DFT results

L12 Fe3Al (Pm-3m) / r²SCAN / enthalpy of formation: -0.17 eV atom⁻¹; vs measured: Fe3Al (Fm-3m): formation enthalpy = -78 kJ/mol (assessed experimental data)
HgMoF3 (Pm-3m) / r2SCAN+U / theoretical density: 7.69 g/cm3 / ΔE vs. competing phases: 223 meV atom⁻¹
LaPdHg (P-62m) / r²SCAN / bulk elastic modulus: 82 GPa
Mn2GeTcO6 (R3) / r2SCAN+U / maximum local magnetic moment: 4.13 Bohr magnetons / saturation magnetic polarisation Js: 0.75 T / magnetic energy difference ΔE = E_other − EFM (lowest-energy other order): -125 meV per magnetic atom
rock-salt ErAs / r²SCAN (remark: 4f moments left out) / total magnetic moment per atom: 0.00 μB/atom
TlAuBr4 (C2/m) / r2SCAN+rVV10 / enthalpy of formation: -0.47 eV atom⁻¹
Cs2NaAlSb2 (Ibam) / PBE / total magnetic moment per atom: 0.00 μB/atom
NiNb2N2 (I4/mmm) / r²SCAN / mean atomic volume: 10.9 Å³ per atom
NaMnF4 (P21/c) / HSE06 / calculated minimum direct band gap: 3.99 eV
Li3As (Fm-3m) / HSE06 / total magnetic moment per atom: 0.00 μB/atom
ZrNi2Si3 (I4/mmm) / r²SCAN / theoretical density: 5.81 g/cm3 / ΔE vs. competing phases: -11 meV atom⁻¹ / crystal binding energy relative to isolated atoms: 5.55 eV atom⁻¹ / N(EF): 0.33 per eV per atom
NaInTe2 (R-3m) / r2SCAN+rVV10 / mean atomic volume: 29.7 Å³ per atom; vs measured: NaInTe2 (I4/mcm): volume = 31.53 Å³/atom (diffraction)
NiI (P-3m1) / r²SCAN (remark: the magnetic order is undecided) / total magnetic moment per atom: 0.00 μB/atom
β-MgPd3 (Pm-3m), compare: elements / RPBE / volume calculated with the RPBE functional: 16.12 Å³ per atom / RPBE formation energy: -0.467 eV atom⁻¹
Na2RhO3 (C2/m), u: 8.0, double counting: following, kelvin: 600 / PBEsol+DMFT at 600 K with U = 8 eV / proportion of states on the magnetic ions at the poorer edge of the DMFT band gap, defined as 0 if the gap is absent or set by a broad band: 0.0 %
ZnB2C2 (Pnnm) / r²SCAN / mean atomic volume: 9.2 Å³ per atom